Computed values

[WC] Ag1 In1 Te4 Zn2 in I-42m, #121, Au_Zn defect, 1 in 8: computed maximum bandgap in the neighbourhood of the Fermi energy = 0.307 eV, computed energy of the lowest unoccupied state relative to the highest occupied state = 0.000 eV
[PBE0] Pb6S3Se2Te in P-3m1, neutral Te-on-Se antisite, 36-atom cell: computed maximum bandgap in the neighbourhood of the Fermi energy = 1.386 eV, computed energy of the lowest unoccupied state relative to the highest occupied state = 1.386 eV
[DD-r2SCANH] H6 Ir1 Mg1 Na1 in F-43m, #216: computed maximum bandgap in the neighbourhood of the Fermi energy = 5.499 eV, computed energy of the lowest unoccupied state relative to the highest occupied state = 5.499 eV
[HLE17] chalcostibite CuSbS2, Au_Sb defect, 1 in 8: computed maximum bandgap in the neighbourhood of the Fermi energy = 0.892 eV, computed energy of the lowest unoccupied state relative to the highest occupied state = 0.000 eV; vs lab value: undoped CuSbS2 (Pnma): band gap = 1.4 eV (powder, diffuse reflectance)
[HSE12s] Eu1 Ge1 Li2 S4 in I-42m, #121: computed maximum bandgap in the neighbourhood of the Fermi energy = 2.980 eV, computed energy of the lowest unoccupied state relative to the highest occupied state = 2.980 eV, highest spin magnetic moment among all atomic sites = 6.976 μB; vs lab value: band gap = 2.54 eV (tetragonal)
[HSE06 hybrid DFT] Ac1 Br1 O1 in P4/nmm, #129: computed maximum bandgap in the neighbourhood of the Fermi energy = 5.498 eV, computed energy of the lowest unoccupied state relative to the highest occupied state = 5.498 eV
[rVV10] S6 Se2 Sn3 Ti1 in P-3m1, #164, neutral V_Sn defect (next to 3 S and 3 Se), 36-atom cell: computed maximum bandgap in the neighbourhood of the Fermi energy = 0.472 eV, computed energy of the lowest unoccupied state relative to the highest occupied state = 0.472 eV
[HSE12] tetragonal LaVO4 in I41/amd, Gd substituting for V, 1 in 6: computed maximum bandgap in the neighbourhood of the Fermi energy = 1.774 eV, computed energy of the lowest unoccupied state relative to the highest occupied state = 1.648 eV, total spin moment ms of the cell = 5 μB, highest spin magnetic moment among all atomic sites = 6.689 μB; vs lab value: LaVO4 (P21/c): optical gap = 3.4 eV (roughly, from a Tauc plot that assumes an indirect gap, at room temperature, by diffuse reflectance, on a polycrystal)
[HSE06 hybrid DFT] Cs1 Te1 Tl1 in P3m1, #156, Zn_Tl defect, 1 in 9: computed maximum bandgap in the neighbourhood of the Fermi energy = 1.678 eV, computed energy of the lowest unoccupied state relative to the highest occupied state = 0.000 eV
[r2SCAN+D3(BJ)] ilmenite-type ZnSnO3 in R-3, #148, vanadium-for-Zn substitution, 25% V: computed maximum bandgap in the neighbourhood of the Fermi energy = 2.397 eV, computed energy of the lowest unoccupied state relative to the highest occupied state = 0.000 eV; vs lab value: undoped ZnSnO3 (R-3): optical gap = 3.7 eV (at an unstated temperature, by optical absorption)
[HSE06 hybrid DFT] Al2 As1 B1 P2 in I-4m2, #119, Ge_P defect, 1 in 18: computed maximum bandgap in the neighbourhood of the Fermi energy = 0.794 eV, computed energy of the lowest unoccupied state relative to the highest occupied state = 0.000 eV
[HISS] zircon-type LuVO4 in I4_1/amd, #141, Ta_Lu defect, 1 in 6 (remark: doubtful): computed maximum bandgap in the neighbourhood of the Fermi energy = 2.950 eV; vs lab value: undoped LuVO4 (I41/amd): band gap = 3.8 eV (single crystal)
[HSE06 hybrid DFT] ordered In0.2Ga0.4Al0.4Sb in Cm, #8, Pb_Ga defect (site 1 of 2), 1 in 6: computed maximum bandgap in the neighbourhood of the Fermi energy = 0.594 eV, computed energy of the lowest unoccupied state relative to the highest occupied state = 0.000 eV
[DFT-LDA] Al2 As4 B1 Ga1 in R3m, #160, Sn_Ga defect, 1 in 4: computed maximum bandgap in the neighbourhood of the Fermi energy = 0.365 eV, computed energy of the lowest unoccupied state relative to the highest occupied state = 0.000 eV
[HSE06 hybrid DFT] cubic InP in F-43m, #216: computed maximum bandgap in the neighbourhood of the Fermi energy = 1.379 eV, computed energy of the lowest unoccupied state relative to the highest occupied state = 1.379 eV; vs lab value: band gap = 1.35 eV (sphalerite, at Γ)
[HISS] SiO2 in Cc, Ag substituting for Si (site 2 of 2), 1 in 12 (remark: doubtful: the cell isn't fully relaxed): computed maximum bandgap in the neighbourhood of the Fermi energy = 4.324 eV, computed energy of the lowest unoccupied state relative to the highest occupied state = 2.356 eV, total spin moment ms of the cell = 3 μB, highest spin magnetic moment among all atomic sites = 0.795 μB; vs lab value: undoped SiO2 (amorphous): band gap = 8.9 eV (approximate)
[DFT-LDA] Bi1 O6 Sn2 Ta1 in R3, #146, Al_Sn defect (site 2 of 2), 1 in 8: computed maximum bandgap in the neighbourhood of the Fermi energy = 1.911 eV, computed energy of the lowest unoccupied state relative to the highest occupied state = 0.000 eV
[HSE06 hybrid DFT] ordered Sc1.5Al1.5NO3 in C2/m, #12: computed maximum bandgap in the neighbourhood of the Fermi energy = 4.356 eV, computed energy of the lowest unoccupied state relative to the highest occupied state = 4.356 eV
[HSE06 hybrid DFT] Al1 Ga1 In1 P3 in P2_1, #4: computed maximum bandgap in the neighbourhood of the Fermi energy = 2.251 eV, computed energy of the lowest unoccupied state relative to the highest occupied state = 2.251 eV
[HSE06 hybrid DFT] BaAu2SiSe4 in I222, neutral Se vacancy, 32-atom cell: computed maximum bandgap in the neighbourhood of the Fermi energy = 1.829 eV, computed energy of the lowest unoccupied state relative to the highest occupied state = 1.829 eV
[GW (G₀W₀@r2SCAN)] 2H delafossite AgAlO2: computed maximum bandgap in the neighbourhood of the Fermi energy = 2.940 eV, computed energy of the lowest unoccupied state relative to the highest occupied state = 2.940 eV; vs lab value: AgAlO2 (Pna21): band gap = 2.95 eV (powder)
[r2SCAN+D3(BJ)] Al2 As6 Ga3 In1 in C2, #5, Zn_Ga defect (site 1 of 2), 1 in 12: computed maximum bandgap in the neighbourhood of the Fermi energy = 1.341 eV, computed energy of the lowest unoccupied state relative to the highest occupied state = 0.000 eV
[HSE06 hybrid DFT] ordered Sc0.125In0.75Ga0.125N in C2/m, #12, neutral V_N defect (site 4 of 4), 32-atom cell (remark: doubtful): computed maximum bandgap in the neighbourhood of the Fermi energy = 0.452 eV
[HISS+SOC] S1 Zr1 in I4_1md, #109: computed maximum bandgap in the neighbourhood of the Fermi energy = 0.392 eV, computed energy of the lowest unoccupied state relative to the highest occupied state = 0.392 eV; vs lab value: S1 Zr1 (NaCl type, Fm-3m): band gap = 0 eV (a metal, no gap)
[HSE06 hybrid DFT] delta-SrSiO3, Sn_Si defect (site 3 of 3), 1 in 6: computed maximum bandgap in the neighbourhood of the Fermi energy = 4.949 eV, computed energy of the lowest unoccupied state relative to the highest occupied state = 4.949 eV
[evGW@r2SCAN] Au1 Br6 K1 in P-1, #2: computed maximum bandgap in the neighbourhood of the Fermi energy = 3.902 eV, computed energy of the lowest unoccupied state relative to the highest occupied state = 3.902 eV
[HSE06 hybrid DFT] AgCuS in Cmcm, P substituting for S, 1 in 8: computed maximum bandgap in the neighbourhood of the Fermi energy = 0.511 eV, computed energy of the lowest unoccupied state relative to the highest occupied state = 0.000 eV; vs lab value: undoped AgCuS (room-temperature orthorhombic (beta), Cmc21): band gap = 1.25 eV (powder, 300 K, diffuse reflectance)
[PBE0] HfGe4SiN8 in R3m: computed maximum bandgap in the neighbourhood of the Fermi energy = 3.455 eV, computed energy of the lowest unoccupied state relative to the highest occupied state = 3.455 eV
[HSE06+D3] Br3 Nb1 O1 in P-42_1m, #113: computed maximum bandgap in the neighbourhood of the Fermi energy = 3.135 eV, computed energy of the lowest unoccupied state relative to the highest occupied state = 3.135 eV
[HSE06 hybrid DFT] Mo2 Se2 Te4 W1 in P-6m2, #187, Sb_W defect, 1 in 4 (remark: doubtful: the k-mesh, or the interpolation on it, may be too coarse): computed maximum bandgap in the neighbourhood of the Fermi energy = 0.248 eV, total spin moment ms of the cell = 0.500 μB, highest spin magnetic moment among all atomic sites = 0.108 μB
[PBE0-1/3] chalcopyrite MgSiAs2, Sn_Mg defect, 1 in 10 (remark: doubtful: the run may have ended in a false, metastable or unconverged electronic or spin state): computed maximum bandgap in the neighbourhood of the Fermi energy = 1.171 eV, computed energy of the lowest unoccupied state relative to the highest occupied state = 0.000 eV; vs lab value: undoped MgSiAs2 (I-42d): band gap = 1.83 eV
[HSE06 hybrid DFT] Al1 Ca1 Ga1 S4 in C2/c, #15, Sn_Ga defect, 1 in 6: computed maximum bandgap in the neighbourhood of the Fermi energy = 1.010 eV, computed energy of the lowest unoccupied state relative to the highest occupied state = 0.849 eV, total spin moment ms of the cell = 1 μB, highest spin magnetic moment among all atomic sites = 0.208 μB